compound, symmetry, method, atomic volume [A^3/atom], expt.
AgCd2AlO4, I-4, DFT-r2SCAN, 14.4, -
Pd4GaAl4, R-3m, DFT-r2SCAN, 15.2, -
SrTh13RuS13, P4/mmm, DFT-r2SCAN, 23.7, -
ScP5O14, Pnma, DFT-r2SCAN, 11.9, -
NaCaMgZrCo3Si3, P4mm, r2SCAN+rVV10, 18.0, -
Be3Al2Si6O18 beryl, -, DFT-r2SCAN, 11.7, volume = 11.63 Å³/atom (diffraction)
CeHf2ON3, Pnma, DFT-r2SCAN, 13.1, -
ZnNi(CN)4, P42/mcm, HSEsol, 17.8, -
CuBe, P213, DFT-r2SCAN, 9.8, CuBe (Pm-3m): volume = 9.82 Å³/atom (diffraction)
Ca6Bi2S9, P-3m1, r2SCAN+rVV10, 24.0, -
Ca2Ta8C9, R-3m, revTPSS, 12.4, -
Mo5TcGe6Si6, Cmm2, DFT-r2SCAN, 14.9, -